DFT results

| Crystal | Space group | System | measured | Functional | Remark | Result |
|---|---|---|---|---|---|---|
| Sc3S4 | C2/m | -1.5% biaxial strain in the (010) plane | - | DFT (r2SCAN) | - | cell parameter a 12.04 Å; b lattice parameter 3.711 Å; length of lattice vector c 6.312 Å; ρ 3.159 g/cc; avg. NN distance rNN 2.540 Å; minimum distance from Sc to its nearest neighbors 2.515 Å |
| Mo2RuTe4 | P-1 | - | - | hybrid DFT (HSE06) | - | cell parameter a 7.055 Å; b lattice parameter 7.063 Å; length of lattice vector c 7.200 Å; ρ 7.493 g/cc; avg. NN distance rNN 2.645 Å |
| InCdGaF6 | P312 | - | - | DFT (r2SCAN) | - | cell parameter a 5.633 Å; length of lattice vector c 5.565 Å; ρ 4.462 g/cc; avg. NN distance rNN 2.040 Å |
| Pb2Hg3SeTe4 | Immm | - | - | DFT (r2SCAN) | - | cell parameter a 4.321 Å; b lattice parameter 6.403 Å; length of lattice vector c 21.67 Å; ρ 8.893 g/cc; avg. NN distance rNN 3.014 Å |
| wurtzstannite Cu2HgGeS4 | - | +1.5% biaxial strain in the (010) plane | Cu2HgGeS4 (Pmn21): a = 7.688, b = 6.556, c = 6.314 Å (X-ray powder diffraction, on the paper's own axes); unstrained Cu2HgGeS4 (high-temperature orthorhombic, Pmn21): density 5.5185 g/cm³ (calculated from X-ray cell) | hybrid DFT (HSE06) | - | cell parameter a 7.848 Å; b lattice parameter 6.506 Å; length of lattice vector c 6.432 Å; ρ 5.344 g/cc; avg. NN distance rNN 2.305 Å; minimum distance from Ge to its nearest neighbors 2.238 Å |
| TiFe6Ge4Si2 | P6/mmm | +3% uniaxial strain along [1-100] | - | DFT (PBEsol) | doubtful | cell parameter a 4.980 Å; length of lattice vector c 7.735 Å; ρ 7.433 g/cc; avg. NN distance rNN 2.411 Å; minimum distance from Si to its nearest neighbors 2.347 Å; distance from silicon to the furthest atom in its first coordination sphere 2.364 Å |
| Zn3CuS4 | P-43m | +2% uniaxial strain along [111] | - | DFT (r2SCAN) | - | cell parameter a 5.351 Å; ρ 4.207 g/cc; avg. NN distance rNN 2.298 Å; minimum distance from S to its nearest neighbors 2.281 Å; distance from sulfur to the furthest atom in its first coordination sphere 2.337 Å; average Poisson strain -0.579 % |
| PtSi2O4 | P2_1/c | -3% uniaxial strain along [100] | - | r2SCAN+rVV10 | - | cell parameter a 4.532 Å; b lattice parameter 5.709 Å; length of lattice vector c 6.212 Å; ρ 7.208 g/cc; avg. NN distance rNN 1.775 Å; minimum distance from O to its nearest neighbors 1.728 Å |
| NbAu | P4/mmm | - | - | DFT (r2SCAN) | - | cell parameter a 2.880 Å; length of lattice vector c 4.192 Å; ρ 13.85 g/cc; avg. NN distance rNN 2.880 Å; minimum distance from Nb to its nearest neighbors 2.880 Å; distance from niobium to the furthest atom in its first coordination sphere 2.922 Å |
| KLaAs | Imm2 | - | - | DFT (r2SCAN) | - | cell parameter a 4.536 Å; b lattice parameter 5.014 Å; length of lattice vector c 16.64 Å; ρ 4.440 g/cc; avg. NN distance rNN 3.123 Å; minimum distance from As to its nearest neighbors 2.986 Å |
| molybdic oxide | Cmcm | - | MoO3 (rhombic, Pnma): density 4.7 g/cm³ | r2SCAN+rVV10 | - | cell parameter a 3.749 Å; b lattice parameter 13.96 Å; length of lattice vector c 3.733 Å; ρ 4.893 g/cc; avg. NN distance rNN 1.793 Å; minimum distance from Mo to its nearest neighbors 1.669 Å |
| WMoSSe2Te | P3m1 | -2% biaxial strain in the (0001) plane | - | r2SCAN+D3(BJ) | - | cell parameter a 3.255 Å; length of lattice vector c 26.53 Å; ρ 8.152 g/cc; avg. NN distance rNN 2.536 Å; minimum distance from Se to its nearest neighbors 2.517 Å; distance from selenium to the furthest atom in its first coordination sphere 2.522 Å |
| Ba4Rh2AuZn | P-6m2 | - | - | DFT (r2SCAN) | - | cell parameter a 4.546 Å; length of lattice vector c 17.11 Å; ρ 5.517 g/cc; avg. NN distance rNN 2.981 Å |
| ZrMo2 Laves phase | - | - | a = 7.59 Å (C15 Laves, polycrystal), density 8605 kg/m³ (C15 Laves, polycrystal, X-ray density) | DFT (r2SCAN) | - | cell parameter a 7.600 Å; ρ 8.567 g/cc; avg. NN distance rNN 2.842 Å |
| Ba2Pd4Sn3Bi | P-4m2 | - | - | DFT (r2SCAN) | - | cell parameter a 4.799 Å; length of lattice vector c 10.89 Å; ρ 8.379 g/cc; avg. NN distance rNN 2.907 Å |
| LuCuSSe | C2/m | - | - | DFT (PBEsol) | - | cell parameter a 13.98 Å; b lattice parameter 3.843 Å; length of lattice vector c 6.724 Å; ρ 7.131 g/cc; avg. NN distance rNN 2.417 Å; angle between the a and c axes of the conventional cell 115.7 deg |